First-principles data

Calculations on CsCuBr₃ [I4/mmm, tetragonal] (+0.8% uniaxial strain along [001]) with HSE06 yield a lattice parameter along the a axis of 7.599 Å, a cell parameter along the c axis of 11.54 Å, a D_calc of 4.347 g/cm^3, a mean nearest-neighbor separation of 2.632 Å, a shortest Br nearest-neighbour distance of 2.290 Å and a longest Br bond length in the first coordination shell of 2.352 Å.
With r2SCAN, we obtain for Ni₅AgIn₉ [P31m, trigonal] a formation energy of -0.2 eV per atom.
Calculations on Sc₂InS [R3̄m, rhombohedral] with MACE-MPA-0 (machine-learned potential) yield a Voigt–Reuss–Hill shear modulus of 42.50 GPa, a Hill-averaged Young's modulus of 107.5 GPa, a C11 of 127.0 GPa, a C12 of 42.13 GPa, a C13 of 52.76 GPa and a C33 of 137.8 GPa.
Calculations on Ca3FeNb2O9 [P-3m1] (at 3 GPa) with MS-B86bl (remark: doubtful: the run may have ended in a false, metastable or unconverged electronic or spin state) yield a total magnetic moment per atom of 0.2 μ_B/atom.
Calculations on Ca2BiI [Imma] with HSE06 yield a calculated bandgap of 1.0 eV.
With PBEsol+D3(BJ), we obtain for CsRbH2 [P4/mmm] (+2.4% biaxial strain in the (110) plane) a cell volume per atom of 24 A^3/atom.
With mBEEF, we obtain for Ba₃SrCu₂O₆ [C2, monoclinic] (remark: doubtful: it includes the strain energy of another functional's geometry) a formation energy of -2.2 eV per atom.
With r2SCAN, we obtain for Cr3Sn [Pm-3n] (remark: doubtful) an aggregate shear-wave velocity V_S of 3.296 km/s and a Debye characteristic temperature from elastic data of 462.0 K.
Calculations on BeAs2 [C2/c] (at 8 GPa) with PBEsol (remark: doubtful: the gap is so narrow that the bands may be inverted) yield a directional harmonic mean hole mass ⟨1/m_h*⟩⁻¹ of 0.150 m_0.
Calculations on SbB₃N₄ [Cm, monoclinic] with PET-OMat-S (machine-learned potential) yield a Voigt–Reuss–Hill shear modulus of 97.51 GPa, a Hill-averaged Young's modulus of 237.6 GPa, a ν (Hill average) of 0.218, a polycrystalline longitudinal elastic wave velocity v_l of 7.925 km/s, an aggregate shear-wave velocity V_S of 4.758 km/s and a Debye characteristic temperature from elastic data of 724.2 K.
Calculations on Ca₂Au₃As₄ [P4mm, tetragonal] with MACE-MPA-0 (machine-learned potential) yield a cell volume per atom of 22 A^3/atom.
With r2SCAN+rVV10, we obtain for HfPt₇ [Fm3̄m, cubic] a density of states N(E) averaged over approximately E_F ± 0.2 eV of 0.979 states/eV per atom.
Calculations on Sr2TiPt4Ga3 [P-4m2] with r2SCAN yield a density of states N(E) averaged over approximately E_F ± 0.2 eV of 0.680 states/eV per atom.
Calculations on Cr₂NiSn₃ [Cmmm, orthorhombic] with PET-OMat-S (machine-learned potential) yield a formation energy of 0.1 eV per atom.
Calculations on Cs₂Tl₂NiPdSe₄ [Pmm2, orthorhombic] with PET-OMat-S (machine-learned potential) yield a cell volume per atom of 31 A^3/atom.
With r2SCAN, we obtain for Co3CuNi2 [P3m1] (on the lattice of Co3PtNi2) a calculated bandgap of 0.0 eV.
Calculations on Sc6ZrTi [Pmm2] with PBEsol yield a cell volume per atom of 22 A^3/atom.
Calculations on ZnHgSe₂ [P4̄m2, tetragonal] with r2SCAN50 yield a calculated lowest direct band-gap energy E_dir of 3.325 eV.
With HSE06, we obtain for MgCu2SiSSe3 [Cm] (+1.6% biaxial strain in the (001) plane, other dimensions held) a calculated bandgap of 2.1 eV.
With MACE-MPA-0+D3(BJ) (machine-learned potential), we obtain for Sc2LiAgTe4 [Ima2] a formation energy of -1.0 eV per atom.
Experimentally, unstrained LiNbO2 (P63/mmc) has a volume of 9.66 Å³/atom (diffraction). Calculations on LiNbO₂ [P6₃/mmc, hexagonal] (-2.4% uniaxial strain along [11-20]) with HSE06 yield a cell volume per atom of 9 A^3/atom.
Calculations on Nb₃V [Cmcm, orthorhombic] with PBEsol yield a density of states N(E) averaged over approximately E_F ± 0.2 eV of 1.478 states/eV per atom.
Calculations on Cu₄ScInAl₂S₄Se₄ [C2, monoclinic] (+2% biaxial strain in the (100) plane, other dimensions held) with r2SCAN yield an average electron effective mass of 0.20 m_0.
Calculations on Ti₂PtSe₆ [C2/m, monoclinic] (at 6 GPa) with rVV10 yield a density of states N(E) averaged over approximately E_F ± 0.2 eV of 0.259 states/eV per atom.
With PBEsol, we obtain for IrNiAg3Ru2 [Cm] a density of states N(E) averaged over approximately E_F ± 0.2 eV of 1.195 states/eV per atom, an electron spin polarization in an energy window around E_F of -4.67 % and a largest single-site spin moment (m_max) of 0.512 μ_B.
With r2SCAN, we obtain for In₃Ga₄SbAs₆ [R3m, rhombohedral] (+2% biaxial strain in the (0001) plane) a relative change in the (0001) interplanar spacing of -1.004 %.
Calculations on Co₃Ni [R3̄m, rhombohedral] (+1.5% biaxial strain in the (0001) plane) with MEAM (force field) yield a cell volume per atom of 11 A^3/atom.
Calculations on Te₂PtS₆ [C2/m, monoclinic] (-0.75% uniaxial strain along [010]) with rev-vdW-DF2 yield a cell volume per atom of 23 A^3/atom.
Calculations on CrTi₂HfC₂N₂ [Cm, monoclinic] (Cm order with 58% unlike pairs) with PET-OMat-S (machine-learned potential) yield a cell volume per atom of 10 A^3/atom.
With HSE06, we obtain for Ba₂Sc₂O₅ [P4/mmm, tetragonal] (at 3 GPa) a calculated bandgap of 3.0 eV.
With r2SCAN+D3(BJ), we obtain for PdNb₂S₆ [C2/m, monoclinic] a cell volume per atom of 19 A^3/atom.
Calculations on Ta₂Pd [I4/mcm, tetragonal] with SOGGA (remark: without LO-TO splitting) yield an ω_max(Γ) of 341 cm-1.